Calculated properties

MgBe7S5Se3 (P3m1) by DFT (r2SCAN) -> direction-averaged hole mass mh (harmonic mean) 0.584 m0
Cu2Bi2O2SSe (No. 99), +1.2% axial strain in the [001] direction by r2SCAN+D3(BJ) -> lowest optical phonon frequency at Γ (imaginary shown as negative) 47.83 cm^-1
ZnSbAs (No. 156) by r2SCAN+D4 -> DOS near EF (about ±0.2 eV) 0.363 states/eV per atom, mean Fermi velocity ⟨vF⟩ 9.448 10⁵ m/s
In4As3Sb (No. 115) by DFT (r2SCAN) -> V/N 30.1 Å^3/atom
HfSn2S3Se3 (No. 156) by PET-OMAD-S+D3(BJ) (machine-learned potential) (remark: without LO-TO splitting) -> top zone-centre optical mode 332 cm^-1
Zr2TaRu6Zn3 (No. 65) by PET-OMAD-S (machine-learned potential) (remark: without LO-TO splitting) -> top zone-centre optical mode 239 cm^-1
wolframite-type GaTaO4 (P2/c) by DFT-PBEsol -> bulk modulus 212 GPa
Mg5AsP7 (No. 8) by DFT (r2SCAN) (remark: doubtful) -> static dielectric constant 21.5
LaCuP2 (No. 119) by DFT (r2SCAN) -> computed band-gap energy 0.00 eV
Ba2ZnTe2F2 (P-4m2) by DFT (r2SCAN) -> average electron effective mass 0.29 m0
ScAgTe2 (No. 115) by DFT (r2SCAN) (remark: doubtful: it includes the strain energy of another functional's geometry) -> energy difference ΔE with respect to the P-3m1 phase 58.98 meV atom⁻¹
SrRuO3 (I4/mcm), +0.5% biaxial strain in the (110) plane by PET-OMat-S (machine-learned potential) -> V/N 12.5 Å^3/atom [lab value: unstrained SrRuO3 (Pnma): volume = 12.08 Å³/atom (diffraction)]
Y3NO3 (No. 166) by DFT-PBEsol -> static dielectric constant 17.8
Mg3CaO4 (No. 65) by hybrid DFT (HSE06) -> computed band-gap energy 5.78 eV
Mn2AgAl3 (No. 123) by PBEsol+DMFT -> largest long-lived d-shell local moment in the paramagnetic state 2.117 μ_B, largest instantaneous d-electron local moment 2.666 μ_B
CdHg4Zn3Te8 (R3m) by r2SCAN+D3(BJ) (remark: doubtful: the gap is so narrow that the bands may be inverted) -> average electron effective mass 0.03 m0
CaFe2SiP (No. 107) by DFT (r2SCAN) -> ΔHf -0.51 eV/atom
Cs4AgI3 (No. 65), 2 GPa by MACE-MPA-0 (machine-learned potential) -> V/N 49.3 Å^3/atom
Be2STe (I-42d), +2.4% biaxial strain in the (001) plane by GAM -> static dielectric constant 9.0
Cd2B (No. 164), fixed Mg2B cell by DFT-PBEsol -> DOS near EF (about ±0.2 eV) 0.317 states/eV per atom
CuAuSn (I4mm) by hybrid DFT (HSE06) -> computed band-gap energy 0.00 eV
B8 BaO, +1.2% axial strain in the [1-100] direction by PBEsol+D3(BJ)+SOC -> lowest optical phonon frequency at Γ (imaginary shown as negative) 85.98 cm^-1
RbLiBr2 (Immm) by DFT-PBEsol -> lowest optical phonon frequency at Γ (imaginary shown as negative) 21.57 cm^-1, average electronic part of the relative permittivity 2.815, mean long-wavelength refractive index 1.678
GaAl4P4As (No. 160) by DFT (LDA) -> direction-averaged hole mass mh (harmonic mean) 0.324 m0